CaMgSiO4 olivine by revPBE+D3 → volume 12 Å³/atom; vs experimental value: volume = 12.20 Å³/atom (diffraction)
hexagonal NbSi2 by AM05 → volume 14 Å³/atom; vs experimental value: volume = 14.60 Å³/atom (diffraction)
EuVO4 (I4_1/amd) by r²SCAN+D4 → volume 14 Å³/atom
LaIr2 (Fd-3m) by vdW-DF3-opt2 → volume 19 Å³/atom; vs experimental value: volume = 18.92 Å³/atom (diffraction)
Li2WO4 (R-3) by PBE+U → volume 14 Å³/atom; vs experimental value: volume = 13.61 Å³/atom (diffraction)
TlCr5Se8 (C2/m) by DFT-PBEsol → volume 20 Å³/atom; vs experimental value: volume = 20.76 Å³/atom (diffraction)
Li2SiO3 (Cmc21) by PET-OMATPES (a learned potential that was trained on r²SCAN), at its own relaxed structure and not DFT's → volume 10 Å³/atom; vs experimental value: volume = 9.84 Å³/atom (diffraction)
Cs2CdSn3Se8 (P2_12_12_1) by MS2 → volume 35 Å³/atom; vs experimental value: volume = 33.44 Å³/atom (293 K, diffraction)
alpha-NiS (P6_3/mmc) by BLYP → volume 15 Å³/atom; vs experimental value: volume = 13.60 Å³/atom (diffraction)
Tl2SnS3 (C2/m) by HSEsol → volume 27 Å³/atom; vs experimental value: volume = 27.15 Å³/atom (diffraction)
D019 Mg0.75Cd0.25 by DFT-HSE06 → volume 22 Å³/atom
AsI3 (R-3) by rev-vdW-DF2 (remark: it relaxed far from the starting structure) → volume 37 Å³/atom; vs experimental value: volume = 40.19 Å³/atom (diffraction)
LiSrBO3 (P21/c) by revPBE+D3 → volume 12 Å³/atom; vs experimental value: volume = 11.64 Å³/atom (diffraction)
CsSmGeSe4 (P2_12_12_1) by revTPSS → volume 32 Å³/atom; vs experimental value: volume = 31.04 Å³/atom (298 K, diffraction)
MnP-type RhGe by PBE+D3 → volume 15 Å³/atom; vs experimental value: volume = 15.01 Å³/atom (diffraction)
La3S4 (I-43d) by HSE06+D3 → volume 22 Å³/atom; vs experimental value: volume = 23.76 Å³/atom (diffraction)
rhombohedral LiNbO3 (R3c) by PBE0 → volume 11 Å³/atom; vs experimental value: volume = 10.55 Å³/atom (diffraction)
β-NaFeO2 by vdW-DF3-opt2 → volume 13 Å³/atom; vs experimental value: volume = 13.60 Å³/atom (diffraction)
filled skutterudite LaRu4Sb12 by RPBE → volume 25 Å³/atom
LuAg2 (I4/mmm) by HSE06+D3 → volume 19 Å³/atom
Fe2Ge3 (P-4c2) by AM05 → volume 13 Å³/atom
C14 ZrAl2 (P6_3/mmc) by vdW-DF2 → volume 18 Å³/atom
tetragonal TlS (I4/mcm) by HSE06+D3 → volume 25 Å³/atom; vs experimental value: volume = 25.76 Å³/atom (diffraction)
KLuW2O8 (C2/c) by LAK → volume 13 Å³/atom; vs experimental value: volume = 12.85 Å³/atom (293 K, diffraction)
KSbSe2 (P-1) by DFT (LDA) → volume 28 Å³/atom; vs experimental value: volume = 30.48 Å³/atom (diffraction)
L12 LaPd3 by r²SCAN+rVV10 → volume 18 Å³/atom; vs experimental value: volume = 18.98 Å³/atom (diffraction)
Bi2O2Se (I4/mmm) by PBE+D3 → volume 18 Å³/atom; vs experimental value: volume = 18.49 Å³/atom (diffraction)
Ba2GdInSe5 (Cmc2_1) by RPBE → volume 33 Å³/atom; vs experimental value: volume = 29.57 Å³/atom (153 K, diffraction)
half-Heusler TiNiSn (F-43m) by optB88-vdW → volume 17 Å³/atom; vs experimental value: volume = 17.47 Å³/atom (diffraction)
PbB4O7 (Pmn2_1) by BEEF-vdW → volume 9 Å³/atom; vs experimental value: volume = 8.58 Å³/atom (293 K, diffraction)
XA-type Fe2CoSi by DFT-r2SCAN → volume 11 Å³/atom
Ba2B6O9(OH)4 (P21) by DFT-r2SCAN → volume 10 Å³/atom; vs experimental value: volume = 9.86 Å³/atom (296 K, diffraction)